DFT results

NiClI (R3m); rev-vdW-DF2; maximum spin magnetic moment on a single atom: 1.284 μB
(111) cubic rubidium selenide surface, 9.2 Å thick film; PBEsol; surface energy: 0.15 J/m2
HfTa2C3 (P-3m1), (10-10) surface, 5.5 Å film; PET-MAD-S 1.6 (machine-learned potential); surface energy: 3.98 J/m2
(110) chalcopyrite zinc tin phosphide surface (I-42d), 7.9 Å thick film; PBEsol; EA: 4.53 eV [measured: ZnSnP2 (chalcopyrite, I-42d): electron affinity 4.25 eV]
PdSeS (Pca2_1); PBEsol; lowest zone-center optical phonon frequency (negative if imaginary): 31.45 cm⁻¹
PbSiGe2 (P3m1), (11-20) surface, 8.5 Å film; PET-OMat-S (machine-learned potential); surface energy: 0.45 J/m2
W2Cr2P3N (P3m1); PET-OMat-S (machine-learned potential); volume per atom: 12.6 Å³/atom
In4GaP5 (R3m), (11-20) surface, 4.1 Å film; PBEsol; surface energy: 0.56 J/m2
(11-20) Cr2SbTe surface (P-6m2), 6.0 Å thick film; HSE06; magnetic moment: 1.77 μB/atom
corundum-type Ti2O3 (R-3c), (0001) surface, 9.3 Å film; PBE; density of states within about 0.2 eV of the Fermi energy: 1.029 states/eV per atom
ordered Rb0.5K0.5H (R-3m), point defect Na_K, on 1 of 7 sublattice sites; revPBE+D3(BJ) (remark: doubtful: it includes the strain energy of another functional's geometry); energy of substitution: 0.40 eV
ScBiSb2Te6, point defect V_Te⁰ (site 2 of 6) in a sheet, 20 atoms/cell; r2SCAN+rVV10 (remark: doubtful); EA: 4.65 eV
MgSn3O4 (Amm2), nanosheet, layer number N = 1; PBE+D3(BJ) (remark: doubtful); EA: 2.69 eV
Li2SiO3 (Cmc21), neutral Li-on-Si antisite, 48-atom cell; r2SCAN; mean outward displacement of first-shell atoms from the defect site: 0.182 Å; maximum host-atom displacement: 0.567 Å
BaAlBTiO6 (R3); PBE; Voigt–Reuss–Hill shear modulus: 23.09 GPa; polycrystalline Young's modulus (Hill): 63.78 GPa; highest Γ-point phonon frequency of the simulation cell: 1086 cm⁻¹; Poisson's ratio from the Hill-averaged bulk and shear moduli: 0.381; isotropic aggregate V_P: 5.539 km/s; v_t (polycrystal): 2.427 km/s
(110) chalcopyrite silver aluminum telluride surface, 8.8 Å thick film; HSE06@PBE; EA: 3.71 eV
silicon carbide (C2), point defect Si_C⁰ (site 3 of 3), 30 atoms/cell; PBEsol+D3(BJ); density of states within about 0.4 eV of the Fermi energy: 0.164 states/eV per atom
CaCl2-type germanium dioxide, point defect V_Ge⁰, biaxially strained by -1% in the (100) plane, cell of 24 atoms; PBEsol (remark: doubtful: the moment doesn't fit the electron count, so bands are partly filled on this k-mesh); calculated largest gap near E_F: 1.819 eV; calculated energy gap between occupied and unoccupied states: 0.000 eV [measured: undoped GeO2 (rutile, P42/mnm): band gap 4.68 eV (10 K, optical absorption)]
PtPdCo2Si4 (Pm); PBE; mean bond length at the Si site for 6-fold coordination: 2.422 Å
ordered Sn0.375Si0.625 (P-43m); PET-OMAD-S (machine-learned potential); bulk modulus K: 64 GPa
Si2CGe (Pmm2), point defect Li_Si (next to 2 Ge and 2 Si), on 1 of 16 sublattice sites; r2SCAN; density of states within about 0.4 eV of the Fermi energy: 0.256 states/eV per atom
ordered Ge1.5Si1.5N4 (Pm); PBE; cell parameter a: 7.879 Å; b: 3.016 Å; lattice parameter c: 7.885 Å
InAl3P4 (I-42m), neutral In-on-Al antisite (site 2 of 2), 32-atom cell, from the pure elements; MACE-MPA-0 (machine-learned potential); formation energy E_f: 0.96 eV
TiMoC (P3m1), point defect B_C, on 1 of 9 sublattice sites; vdW-DF; density of states within about 0.4 eV of the Fermi energy: 0.650 states/eV per atom